| formula | symmetry | system | method | remark | result | lab value |
|---|---|---|---|---|---|---|
| zincblende cadmium(II) telluride | F$\bar{4}$3m | - | PBEsol | - | m$_e$* 0.06 m0 | electron mass = 0.1 m_e (298 K) |
| lanthanum polyphosphate (LaP$_3$O$_9$) | C222$_1$ | point defect $\mathrm{v_{O}}^{×}$ (site 1 of 5), 26-site supercell, all Δμ = 0 relative to the elemental phases | PBEsol+D3(BJ) | doubtful: it includes the strain energy of another functional's geometry | formation enthalpy 3.88 eV | - |
| InC | Fm$\bar{3}$m | point defect $\mathrm{v_{C}}^{×}$, indium-rich, 32 atoms/cell | r2SCAN | - | formation enthalpy -0.73 eV | - |
| CdZn3O4 | P3m1 | (11-20) surface, 6.7 Å film | r2SCAN+D3(BJ) | - | electron affinity (EA) 4.68 eV | - |
| Na$_4$Br$_3$Cl | Pm$\bar{3}$m | - | HSE06@PBE | - | computed bandgap energy 5.40 eV | - |
| Hf$_3$TiC$_2$N$_2$ | R3m | point defect $\mathrm{Zr_{Hf}}$ (site 1 of 3), 16.7% Zr-doped | PBEsol | - | density of states within about 0.4 eV of the Fermi energy 0.260 states/eV per atom | - |
| (110)-oriented ZrGeTe$_4$ surface | Cmc2$_1$ | t$_{film}$ = 11.5 Å | PBE | - | ionisation energy 4.70 eV | - |
| Mo2ReS3Se3 | Cm | - | PET-OMAD-S (machine-learned potential) | doubtful: it includes the strain energy of another functional's geometry | formation energy -0.66 eV per atom | - |
| (11$\bar{2}$0)-oriented PbSnSSe surface | R3m | t$_{film}$ = 8.5 Å | optB88-vdW | - | ionisation energy 4.77 eV | - |
| SnSe2 | Fd-3m | (001) surface, 8.3 Å film | PBE | - | electron affinity (EA) 5.28 eV | SnSe2 (P-3m1): electron affinity = 5.18 eV (n-type) |
| (11$\bar{2}$0)-oriented wurtzite aluminium nitride surface | - | t$_{film}$ = 9.4 Å | HSE06@PBE | - | computed bandgap energy 4.22 eV | bulk AlN (2H, P63mc): band gap = 6.2 eV (300 K) |
| Li$_2$CdZnP$_2$ | R3m | point defect $\mathrm{v_{P}}^{×}$ (next to 3 Cd, 4 Li and 1 Zn), 24-site supercell, all Δμ = 0 relative to the elemental phases | LDA | doubtful: it includes the strain energy of another functional's geometry | formation enthalpy 2.65 eV | - |
| (110)-oriented LaOBiTe$_2$ surface | P4/nmm | t$_{film}$ = 4.2 Å | HSE06 | doubtful: the cells may differ in a second way, such as a distortion that only some of them made, so their differences needn't come from the stated change | computed min. direct gap 1.267 eV | - |
| RuWO$_5$ | Amm2 | - | PBEsol | - | formation energy -1.65 eV per atom | - |
| griceite (lithium fluoride) | - | (110) face, t$_{film}$ = 12.9 Å | r2SCAN | - | ionisation energy 7.56 eV | LiF (Fm-3m): ionisation energy = 12.3 eV (approximate; called work function, vacuum level to valence band top) |
| NaZnSb | P4/nmm | (100) surface, 8.8 Å film | WC | - | electron affinity (EA) 2.94 eV | - |
| δ′-niobium(III) nitride | P6$_3$/mmc | point defect $\mathrm{v_{Nb}}^{×}$, nitrogen-rich, 36 atoms/cell | SevenNet-l3i5 (machine-learned potential) | - | formation enthalpy 0.32 eV | - |
| Sc3SbAs2Se3Te6 | - | sheet | PBE | - | average nearest-neighbour interatomic distance 2.820 Å; geometric thickness (center to center of the outermost atoms) 6.760 Å; a-axis length 7.028 Å; mean Sb–neighbor distance (6 nearest neighbors) 2.983 Å; mean As–neighbor distance (6 nearest neighbors) 2.889 Å | - |
| (11$\bar{2}$0)-oriented ScHgGaO$_4$ surface | R3m | t$_{film}$ = 8.3 Å | PBEsol | - | electron affinity (EA) 4.58 eV | - |
| GeFe$_2$O$_4$ | Fd$\bar{3}$m | - | SCAN | - | density of states within about 0.4 eV of the Fermi energy 0.336 states/eV per atom; spin polarisation near the Fermi level -97.29 %; maximum local spin moment 3.637 μ_B | ordered moment = 3 μB (for Fe, give or take 0.1, in a non-coplanar order with six propagation vectors, by neutron diffraction, on a single crystal) |
| WSSe | P-3m1 | - | PET-OMat-S+D3(BJ) (machine-learned potential) | - | volume 18.8 Å^3/atom | - |
| SnSi$_3$C$_4$ | P$\bar{4}$3m | point defect $\mathrm{N_{C}}$, site fraction 1/16 | LDA | - | computed maximum gap around the Fermi energy 1.424 eV; computed HOMO-LUMO gap 0.000 eV | - |
| La$_4$InSnGe$_4$ | P4/m | point defect $\mathrm{Sn_{Ge}}^{×}$, periodic cell with 30 atoms | PBE | - | density of states within about 0.4 eV of the Fermi energy 0.482 states/eV per atom | - |
| MoAl$_5$ | C2/c | - | r2SCAN | - | density of states within about 0.4 eV of the Fermi energy 0.234 states/eV per atom | - |